First-principles data

Calculations on the Au-Pd-Ni-In compound Au2Pd3NiIn2 (#38) with MACE-MPA-0 (machine-learned potential) yield an atomic volume of 16.8 Å³ per atom.
In experiments on unstrained Ba2In2O5 (Ima2), the volume is 16.97 Å³/atom (diffraction). Calculations on the barium indium oxide Ba2In2O5 (#46) (+1% biaxial strain parallel to (001)) with r2SCAN meta-GGA yield an atomic volume of 17.3 Å³ per atom.
With SevenNet-l3i5 (machine-learned potential), we obtain for Mn3S2Te (#186) (remark: without LO-TO splitting) an ω_max(Γ) of 285 cm⁻¹.
Calculations on TiAl3-type VPd3 with HSEsol yield a calculated energy gap of 0.00 eV.
Calculations on Mg2Ti2Ir2InAl (P-4m2) (+0.5% biaxial strain in the (001) plane) with GW (G0W0 from PBEsol) yield a threshold energy for strong absorption (10 per micrometer) of 1.693 eV, an optical reflectance for 589 nm light of 56.56 %, an optical constant n at 589 nm of 6.159, a k at 589 nm of 2.336, an optical constant n at 193 nm of 1.491 and a k at 193 nm of 2.399.
With r2SCAN meta-GGA, we obtain for the uranium nickel phosphide UNiP2 (#129) (+1.5% biaxial strain parallel to (001)) a DOS within ~0.2 eV of EF of 0.683 states/eV per atom, a spin polarisation near the Fermi level of 64.01 % and a max. atomic spin moment ms of 1.686 μB.
Calculations on HNiOCl (Cm) (spins up-up-down) with PBEsol+SOC yield a max. atomic spin moment ms of 1.470 μB, a largest orbital moment magnitude on any atom of 0.130 μB and a ΔE with respect to the FM-start solution of -12.14 meV per Ni atom.
With HSE06 hybrid DFT, we obtain for Mn2GeSe4 (#121) a calculated minimum vertical band gap of 2.362 eV and a max. atomic spin moment ms of 4.337 μB.
With r2SCAN meta-GGA, we obtain for Ti2CrCoPt2Al2 (Pmmm) (remark: doubtful) a DOS within ~0.2 eV of EF of 0.328 states/eV per atom, a spin polarisation near the Fermi level of 93.54 % and a max. atomic spin moment ms of 1.502 μB.
With rev-vdW-DF2, we obtain for HfMoS2Te2 (#187) an enthalpy of formation of -0.89 eV/atom.
Calculations on Na2GeMoN4 (#82) with PET-OMat-S (machine-learned potential) yield a bulk modulus B0 of 78 GPa.
Calculations on HfTiV2Si4 (Pmmm) with DFT (PBEsol) yield an enthalpy of formation of -0.44 eV/atom.
With SevenNet-l3i5 (machine-learned potential), we obtain for ordered Cs0.25Li0.75TaO3 (#204) an enthalpy of formation of -2.56 eV/atom.
Calculations on AuAg (P4/nmm) with SCAN+rVV10 (remark: doubtful) yield a Fermi-surface average of vF of 10.43 10⁵ m/s.
As measured, NiTa2O6 (P42/mnm) has an ordered moment of 1.93 μB (tri-rutile, for Ni, 2 K, neutron powder diffraction). With r2SCAN meta-GGA, we obtain for the nickel tantalum oxide NiTa2O6 (#136) a max. atomic spin moment ms of 1.677 μB.
With r2SCAN meta-GGA, we obtain for Sc5Sb4S (#71) (-2.4% strain along the [010] axis, no transverse cell relaxation) a ⟨dNN⟩ of 2.804 angstrom, a shortest Sb nearest-neighbour distance of 2.834 angstrom and a longest Sb–X distance (X = first-shell neighbor) of 2.948 angstrom.